r2SCAN+rVV10 run on K3SbSe3 (space group #198) finished: volume = 32.7 Å³ per atom [experimental value: volume = 33.51 Å³/atom (diffraction)]
r2SCANh run on PbIn31N32 (space group #221) finished: volume = 12.6 Å³ per atom
DFT-HSE06 run on Sr8Cu15AuO16 (space group #12), NSP calculation finished: volume = 15.0 Å³ per atom
r2SCAN+rVV10 run on Hf3Al2 (space group P42/mnm) finished: volume = 19.4 Å³ per atom
DFT-HSE06 run on Pb8HfTi7O24 (space group #221) finished: volume = 12.3 Å³ per atom
DFT-r2SCAN run on Zr5Co4Ni (space group #63) finished: volume = 16.4 Å³ per atom
r2SCAN+rVV10 run on Sc2GeTe (space group R3m) finished: volume = 23.4 Å³ per atom
r2SCANh run on SrMg15Se8S8 (space group #42) finished: volume = 25.1 Å³ per atom
DFT-PBEsol run on Ti3GaC2 MAX phase finished: volume = 12.2 Å³ per atom
r2SCAN+rVV10 run on Nb2Te2Se (space group #11) finished: volume = 25.7 Å³ per atom
DFT-r2SCAN run on ZrFeAl (space group Cmcm) finished: volume = 16.2 Å³ per atom
r2SCANh run on Ag16MgZn7Si8Se32 (space group #82) finished: volume = 24.2 Å³ per atom